{"compound": "GaBNP", "space_group": "Cm", "system": "on the lattice of AlBNP", "method": "PBEsol", "density of states within about 0.2 eV of the Fermi energy [states/eV per atom]": 0.134}
{"compound": "Cs2AuMnCl6", "space_group": "P-3m1", "method": "PBEsol", "density of states within about 0.2 eV of the Fermi energy [states/eV per atom]": 0.605, "electron spin polarization in an energy window around E_F [%]": 58.20, "maximum atom-resolved spin moment [Bohr magnetons]": 4.244}
{"compound": "rhombohedral HfTaCSi", "space_group": "R3m, No. 160", "system": "+2.4% biaxial strain in the (0001) plane", "method": "PBEsol", "density of states within about 0.2 eV of the Fermi energy [states/eV per atom]": 0.755, "average Fermi velocity [10⁵ m/s]": 3.379}
{"compound": "trigonal Ti3Se2Te4", "space_group": "P3m1, No. 156", "method": "r²SCAN+rVV10", "density of states within about 0.2 eV of the Fermi energy [states/eV per atom]": 0.379}
{"compound": "cubic ordered Mn3Al0.5Ga0.5C", "space_group": "Fm-3m, No. 225", "system": "spins ferromagnetic", "method": "LDA", "density of states within about 0.2 eV of the Fermi energy [states/eV per atom]": 0.957, "electron spin polarization in an energy window around E_F [%]": -32.40, "maximum atom-resolved spin moment [Bohr magnetons]": 1.647}
{"compound": "WMoReS6", "system": "two-dimensional crystal, +2.4% uniaxial strain in its plane, at right angles to a shortest lattice vector", "method": "LDA", "density of states within about 0.2 eV of the Fermi energy [states/eV per atom]": 0.416}
{"compound": "hexagonal ordered W0.8Mo0.2N", "space_group": "P-6m2, No. 187", "system": "+2% uniaxial strain along [0001]", "method": "PBEsol", "density of states within about 0.2 eV of the Fermi energy [states/eV per atom]": 0.568, "elastic strain energy [meV/atom]": 6.969, "axial stress under uniaxial loading (tensile positive) [GPa]": 11.10}
{"compound": "tetragonal CaMnBi2", "space_group": "P4/nmm, No. 129", "method": "PBEsol", "density of states within about 0.2 eV of the Fermi energy [states/eV per atom]": 0.351, "maximum atom-resolved spin moment [Bohr magnetons]": 3.631, "experimental value": "ordered moment = 3.68 μB (single crystal, for Mn, 50 K, single-crystal neutron diffraction)"}
{"compound": "cubic ZnTiO3", "space_group": "Pm-3m, No. 221", "method": "r2SCAN", "remark": "doubtful", "density of states within about 0.2 eV of the Fermi energy [states/eV per atom]": 0.033}
{"compound": "orthorhombic BC2As", "space_group": "Pmm2, No. 25", "system": "-1% biaxial strain in the (100) plane", "method": "PBE", "density of states within about 0.2 eV of the Fermi energy [states/eV per atom]": 0.011}
{"compound": "orthorhombic Ge3Si2C3", "space_group": "Amm2, No. 38", "method": "PW91", "density of states within about 0.2 eV of the Fermi energy [states/eV per atom]": 0.271}
{"compound": "MoWN2", "space_group": "P4/mmm", "method": "LDA", "density of states within about 0.2 eV of the Fermi energy [states/eV per atom]": 0.764, "average Fermi velocity [10⁵ m/s]": 5.264}
{"compound": "TaMoS3Se", "space_group": "P3m1", "method": "r²SCAN+rVV10", "density of states within about 0.2 eV of the Fermi energy [states/eV per atom]": 0.403}
{"compound": "tetragonal Cd2ZnN2", "space_group": "I4/mmm, No. 139", "method": "PBEsol", "density of states within about 0.2 eV of the Fermi energy [states/eV per atom]": 0.096, "shear modulus (VRH average) [GPa]": 28.52, "isotropic Young's modulus in the Voigt–Reuss–Hill (VRH) scheme [GPa]": 78.78, "single-crystal elastic constant C11 [GPa]": 178.7, "single-crystal elastic constant C12 [GPa]": 83.26, "single-crystal elastic constant C13 [GPa]": 67.25}
{"compound": "GaAl", "space_group": "R-3m", "system": "+3% biaxial strain in the (10-10) plane, other dimensions held", "method": "PBE", "density of states within about 0.2 eV of the Fermi energy [states/eV per atom]": 0.435, "mean in-plane stress σ_∥ (positive = tensile) [GPa]": 3.135}
{"compound": "trigonal PtNi3Cu2Al4", "space_group": "P3m1, No. 156", "method": "PBEsol", "density of states within about 0.2 eV of the Fermi energy [states/eV per atom]": 0.512}
{"compound": "tetragonal Pb2In", "space_group": "I4/mmm, No. 139", "system": "on the lattice of Hg2In", "method": "PBE", "density of states within about 0.2 eV of the Fermi energy [states/eV per atom]": 0.489, "average Fermi velocity [10⁵ m/s]": 13.06}
{"compound": "rhombohedral Co2AgCu2", "space_group": "R-3m, No. 166", "system": "+2.4% biaxial strain in the (0001) plane, other dimensions held", "method": "PW91", "density of states within about 0.2 eV of the Fermi energy [states/eV per atom]": 0.596, "electron spin polarization in an energy window around E_F [%]": -49.70, "maximum atom-resolved spin moment [Bohr magnetons]": 1.721}
{"compound": "B2 TiRu", "space_group": "Pm-3m", "method": "PBE", "density of states within about 0.2 eV of the Fermi energy [states/eV per atom]": 0.273, "shear modulus (VRH average) [GPa]": 109.3, "isotropic Young's modulus in the Voigt–Reuss–Hill (VRH) scheme [GPa]": 280.8, "single-crystal elastic constant C11 [GPa]": 419.4, "single-crystal elastic constant C12 [GPa]": 116.0, "single-crystal elastic constant C44 [GPa]": 87.55}
{"compound": "trigonal Al2Te3", "space_group": "P-3m1, No. 164", "method": "PBE+D3(BJ)", "density of states within about 0.2 eV of the Fermi energy [states/eV per atom]": 0.345}
{"compound": "trigonal CdSnSb2", "space_group": "P3m1, No. 156", "system": "+2% uniaxial strain along [0001]", "method": "PW91", "density of states within about 0.2 eV of the Fermi energy [states/eV per atom]": 0.282}
{"compound": "Si2CGe", "space_group": "Pmn21", "system": "+1.5% biaxial strain in the (001) plane, other dimensions held", "method": "PBE", "density of states within about 0.2 eV of the Fermi energy [states/eV per atom]": 0.116}
{"compound": "Ga2NP", "space_group": "P-3m1", "system": "on the lattice of Al2NP", "method": "r²SCAN+rVV10", "density of states within about 0.2 eV of the Fermi energy [states/eV per atom]": 0.278, "average Fermi velocity [10⁵ m/s]": 10.68}
{"compound": "orthorhombic ordered PtGe0.5Si0.5", "space_group": "Pmn21, No. 31", "system": "at 10 GPa", "method": "TPSS", "density of states within about 0.2 eV of the Fermi energy [states/eV per atom]": 0.223}
{"compound": "hexagonal Ta2RuN3", "space_group": "P-6, No. 174", "method": "optB88-vdW", "density of states within about 0.2 eV of the Fermi energy [states/eV per atom]": 0.705}
{"compound": "rhombohedral GeSn2C2", "space_group": "R3m, No. 160", "method": "r²SCAN+rVV10", "density of states within about 0.2 eV of the Fermi energy [states/eV per atom]": 0.274}
{"compound": "hexagonal MnCo", "space_group": "P-6m2, No. 187", "system": "-1.5% uniaxial strain along [0001]", "method": "PBEsol", "density of states within about 0.2 eV of the Fermi energy [states/eV per atom]": 1.266, "average Fermi velocity [10⁵ m/s]": 3.206, "elastic strain energy [meV/atom]": 3.733, "axial stress under uniaxial loading (tensile positive) [GPa]": -8.017}
{"compound": "InBi", "space_group": "F-43m", "system": "+3% biaxial strain in the (110) plane", "method": "PBE", "remark": "doubtful", "density of states within about 0.2 eV of the Fermi energy [states/eV per atom]": 0.106}
{"compound": "hexagonal TaInSe2", "space_group": "P-6m2, No. 187", "method": "PBEsol", "density of states within about 0.2 eV of the Fermi energy [states/eV per atom]": 0.369, "average Fermi velocity [10⁵ m/s]": 4.904}
{"compound": "L12 NbRu3", "space_group": "Pm-3m, No. 221", "method": "PBE", "density of states within about 0.2 eV of the Fermi energy [states/eV per atom]": 1.087, "average Fermi velocity [10⁵ m/s]": 4.997, "shear modulus (VRH average) [GPa]": 130.5, "isotropic Young's modulus in the Voigt–Reuss–Hill (VRH) scheme [GPa]": 338.2, "single-crystal elastic constant C11 [GPa]": 388.9, "single-crystal elastic constant C12 [GPa]": 218.9}
{"compound": "A15 Nb3Sb", "method": "PBEsol", "remark": "doubtful", "density of states within about 0.2 eV of the Fermi energy [states/eV per atom]": 0.488}
{"compound": "face-centered cubic Au", "method": "RPBE", "density of states within about 0.2 eV of the Fermi energy [states/eV per atom]": 0.295, "average Fermi velocity [10⁵ m/s]": 13.27, "shear modulus (VRH average) [GPa]": 16.23, "isotropic Young's modulus in the Voigt–Reuss–Hill (VRH) scheme [GPa]": 46.61, "single-crystal elastic constant C11 [GPa]": 134.6, "single-crystal elastic constant C12 [GPa]": 114.9, "experimental value": "shear modulus = 28.2 GPa (polycrystal), Young's modulus = 78 GPa (293 K), C11 = 192.5 GPa (single crystal), C12 = 157 GPa (single crystal, 298 K, adiabatic)"}